First-principles data

Crystal & Space group & Case & Functional & Volume per atom [Å³/atom] & experiment \\
\hline
indium gallium nitride (InGa3N4) & No. 6 & under uniaxial strain of +2% in the [010] direction & GFN1-xTB (tight binding) & 14.0 & - \\
SbNb2AsO10 & No. 6 & biaxial ε∥ = +3.6%, (001) plane & DFT-PBE & 14.3 & - \\
manganese cobalt nickel phosphide (Mn3CoNi2P3) & No. 38 & - & PET-OMat-S (machine-learned potential) & 11.3 & - \\
Mg6SSe3Te2 & P3m1 & - & DFT-PBEsol & 27.7 & - \\
WZ AlAs & - & - & r2SCAN+D3(BJ)-ATM+SOC & 22.6 & AlAs (F-43m): volume = 22.67 Å³/atom (diffraction) \\
Cd4Hg4S7Se & No. 6 & biaxial ε∥ = +0.5%, (001) plane & SevenNet-0 (machine-learned potential) & 27.3 & - \\
lead zirconium titanium oxide (Pb2ZrTiO6) & No. 107 & biaxial ε∥ = -2.4%, (001) plane & DFT-PBE & 14.3 & - \\
NbW2CN2 & No. 156 & external pressure of 8 GPa & PET-OMat-S (machine-learned potential) & 12.4 & - \\
Ag & - & external pressure of 6 GPa & LAK & 18.1 & Ag (Fm-3m) at ambient pressure: volume = 16.87 Å³/atom (diffraction) \\
intermetallic TiSn & No. 194 & - & rev-vdW-DF2 & 27.4 & - \\
InGaBP3 & P3m1 & - & DFT-PBEsol & 18.8 & - \\
intermetallic CsK2 & No. 194 & biaxial ε∥ = -2%, (0001) plane & DFT (LDA) & 71.9 & - \\
intermetallic La4InSnPb4 & No. 83 & - & SevenNet-0 (machine-learned potential) & 32.1 & - \\
yttrium scandium nitride (Y2Sc3N5) & No. 166 & biaxial ε∥ = -4.5%, (0001) plane & vdW-DF-C09 & 11.6 & - \\
barium strontium copper oxide (BaSrCuO3) & No. 44 & biaxial ε∥ = +2%, (001) plane & DFT-PBE & 16.9 & - \\
strontium hafnium lead oxide (Sr2HfPbO6) & No. 123 & - & MACE-MPA-0 (machine-learned potential) & 14.9 & - \\